Calculated properties

When monoclinic KLiZn3O4 (Cm) (+1.5% biaxial strain in the (001) plane) is calculated with PET-MAD-S 1.6 (machine-learned potential), the volume is 12.4 Å³/atom.

When tetragonal AgCuCdSiTe4 (I-4) (+1.6% biaxial strain in the (001) plane) is calculated with DFT (PBEsol), the energy relative to the unstrained cell is 2.048 meV/atom and the mean in-plane stress, positive in tension is 0.791 GPa.

We ran PET-OMAD-S+D3(BJ) (machine-learned potential) on P4S9 (P21/c) (-2% uniaxial strain along [100]) and found that its energy relative to the unstrained cell is 0.647 meV/atom and its uniaxial stress, positive in tension is -0.437 GPa.

When BaCa3O4 (Pm-3m) is calculated with DFT (r2SCAN), the Poisson's ratio (Hill average) is 0.248, the longitudinal speed of sound in a polycrystal is 6.586 km/s, the transverse speed of sound in a polycrystal is 3.812 km/s and the elastic Debye temperature is 498.5 K.

When LaAg5Se4 (C2/m) (-0.8% biaxial strain in the (100) plane) is calculated with SG4, the volume is 23.0 Å³/atom.

When orthorhombic Cu3AsSe4 (Pmm2) is calculated with DFT (r2SCAN), the volume is 21.6 Å³/atom.

When rhombohedral OsNiF6 (R-3) is calculated with DFT (r2SCAN), the density of states within about 0.2 eV of the Fermi level is 0.612 states/eV per atom, the spin polarisation near the Fermi level is -100 % and the largest spin moment on one atom is 1.738 μB.

We ran DFT (r2SCAN) on dhcp Al (P6_3/mmc) and found that its volume is 15.9 Å³/atom. Measurements on Al (Fm-3m) find a volume of 16.60 Å³/atom (diffraction).

When Na3BiAs6Se12 (P-3) is calculated with DFT (r2SCAN), the hole mass (harmonic mean over directions) is 0.651 m_e.

We ran DFT (r2SCAN) on tetragonal TaTiMoPd (P4mm) (on the lattice of HfTiMoPd) and found that its mean distance to the nearest neighbour is 2.770 Å and its mean distance from the Ta site to its 14 nearest neighbours is 2.987 Å.

When tetragonal W2Ir3Zn (P4/mmm) is calculated with HLE17, the density of states within about 0.2 eV of the Fermi level is 0.502 states/eV per atom.

We ran DFT (r2SCAN) on tetragonal Co6BSnPb (P4/nmm) and found that its density of states within about 0.4 eV of the Fermi level is 0.924 states/eV per atom, its spin polarisation near the Fermi level is -56.43 % and its largest spin moment on one atom is 1.429 μB.

When BaSr2AlO4F (I4/mcm) (-0.8% biaxial strain in the (110) plane) is calculated with r²SCAN+D3(BJ)-ATM, the calculated smallest direct gap is 5.210 eV.

We ran LDA (VWN) on cubic TiAgNiGa (F-43m) and found that its calculated band gap is 0.00 eV.

We ran optB88-vdW on Se (Cmme) (at 4.5 GPa) and found that its density of states within about 0.4 eV of the Fermi level is 0.569 states/eV per atom.

When hexagonal MgSc2SnO6 (P-6m2) is calculated with rigid-ion Morse (force field), the volume is 12.4 Å³/atom.

We ran DFT (PBEsol) on orthorhombic BaGa2B2O7 (Cmcm) (-1.5% biaxial strain in the (001) plane) and found that its energy relative to the unstrained cell is 4.136 meV/atom and its mean in-plane stress, positive in tension is -3.371 GPa.

We ran RPA@r²SCAN on tetragonal Ta2B (I4/mcm) and found that its formation energy is -0.58 eV/atom.

We ran PBEsol+DMFT on cubic BaVS3 (Pm-3m) (at 4 GPa) and found that its largest lasting moment of a d shell in the paramagnet is 0.405 μB, its largest instantaneous moment of a d shell is 1.838 μB and its mass enhancement of the quasiparticles is 1.341.

When monoclinic Pd2PtCd2S8 (C2/m) is calculated with vdW-DF (remark: doubtful: it includes the strain energy of another functional's geometry), the formation energy is -0.38 eV/atom.

When Ag2InSn (P21/m) is calculated with hybrid DFT (HSE06) (remark: doubtful: it relaxed to a cell whose proportions differ from the given one's by over 8%), the density of states within about 0.4 eV of the Fermi level is 0.295 states/eV per atom.

We ran MGGAC on monoclinic ScBiSe3 (P2_1/m) and found that its hole mass (harmonic mean over directions) is 0.492 m_e.

When cubic MgZrPdZn (F-43m) is calculated with DFT (PBEsol), the elastic constant C44 is 66.92 GPa, the Poisson's ratio (Hill average) is 0.326, the longitudinal speed of sound in a polycrystal is 4.994 km/s, the transverse speed of sound in a polycrystal is 2.538 km/s and the elastic Debye temperature is 329.7 K.

We ran SCAN on rhombohedral TlSiP (R3m) and found that its formation energy is 0.17 eV/atom.

When AuZnAs (P-42m) is calculated with MACE-MPA-0 (machine-learned potential), the bulk modulus is 83 GPa.

When monoclinic MnRh2Pt6 (C2/m) (on the lattice of MnRh2Ni6) is calculated with HISS, the density of states within about 0.2 eV of the Fermi level is 0.478 states/eV per atom, the spin polarisation near the Fermi level is 16.43 % and the largest spin moment on one atom is 3.940 μB.

We ran DFT (r2SCAN) on triclinic C3H5N9 (P-1) (+2% biaxial strain in the (001) plane, other dimensions held) and found that its calculated smallest direct gap is 3.816 eV.

We ran AM05 on orthorhombic HfTi2Pt4Sb4 (Ama2) (remark: doubtful: it includes the strain energy of another functional's geometry) and found that its energy relative to the I-42m order is -2.406 meV/atom.

When tetragonal Co3Ni2Si5 (P4/mmm) is calculated with DFT (LDA), the density of states within about 0.2 eV of the Fermi level is 0.658 states/eV per atom, the spin polarisation near the Fermi level is -28.34 % and the largest spin moment on one atom is 0.377 μB.

We ran DFT (LDA) on Y3NbO7 (Pnma) (on the lattice of La3NbO7) and found that its calculated band gap is 2.87 eV.

When hexagonal MoS2 (P-6m2) is calculated with GFN1-xTB (tight binding) (remark: doubtful: it relaxed to a cell whose proportions differ from the given one's by over 8%), the volume is 19.1 Å³/atom. In experiments on MoS2 (R3m), the volume is 17.68 Å³/atom (diffraction).

When trigonal CGe13Si2 (P3m1) (-1% biaxial strain in the (0001) plane) is calculated with DFT (PBEsol), the density of states within about 0.4 eV of the Fermi level is 0.092 states/eV per atom, the energy relative to the unstrained cell is 2.612 meV/atom and the mean in-plane stress, positive in tension is -1.913 GPa.